Calculated properties

| Compound | Symmetry | System | Functional | Remark | Calculated band gap [eV] | measured |
|---|---|---|---|---|---|---|
| ZrTiSn<sub>2</sub>S<sub>2</sub>Se<sub>6</sub> | Cm | - | B1WC | doubtful | 0.97 | - |
| inverse Heusler Fe2CoSi | F-43m | +1.5% biaxial strain in the (001) plane | hybrid DFT (HSE06) | - | 0.00 | - |
| CdTe (cadmium telluride) | P6<sub>3</sub>/mmc | - | DFT (LDA) | - | 0.00 | CdTe (F-43m): band gap 1.4 eV (p-type electrode) |
| IrRhZnGa | F-43m | -1.5% equibiaxial strain in (110) | hybrid DFT (HSE06) | - | 0.00 | - |
| Ti<sub>3</sub>Te<sub>2</sub> | I4/mmm | - | rVV10 | - | 0.00 | - |
| SrAuCuSi<sub>2</sub> | I-4m2 | +1.6% [001] uniaxial strain | DFT (r2SCAN) | - | 0.00 | - |
| In<sub>2</sub>Al<sub>4</sub>P<sub>3</sub>Sb<sub>3</sub> | P3m1 | - | HISS+SOC | - | 0.25 | - |
| AgGeBi | P3m1 | - | hybrid DFT (HSE06) | doubtful | 0.00 | - |
| tetradymite (Bi<sub>2</sub>Te<sub>2</sub>S) | - | - | r²SCAN+rVV10 | - | 0.57 | band gap 0.22 eV (polycrystal, from the Seebeck coefficient against temperature) |
| MnInAl | P42/mmc | - | PBEsol+SOC | not the ground state | 0.00 | - |
| Sr<sub>2</sub>CaSbBr<sub>3</sub> | P4/mmm | - | DFT-PBEsol | - | 1.33 | - |
| ordered CdS<sub>0.25</sub>Se<sub>0.75</sub> | Pmn2<sub>1</sub> | pressurized to 1.5 GPa | DFT (r2SCAN) | - | 1.28 | - |
| ordered GaAs<sub>0.2</sub>Sb<sub>0.8</sub> | I-4m2 | - | hybrid DFT (HSE06) | - | 0.69 | GaAs0.2Sb0.8 (alloy, F-43m): band gap 0.68 eV (polycrystal, 300 K, optical) |
| PtZn<sub>2</sub> | I4/mmm | cell parameters taken from PtAu<sub>2</sub> | HSE12+SOC | - | 0.00 | - |
| Nb<sub>2</sub>IrPd | P4/mmm | - | DFT (r2SCAN) | - | 0.00 | - |
| Nb<sub>2</sub>Mo | Cmcm | - | HSEsol+SOC | - | 0.00 | - |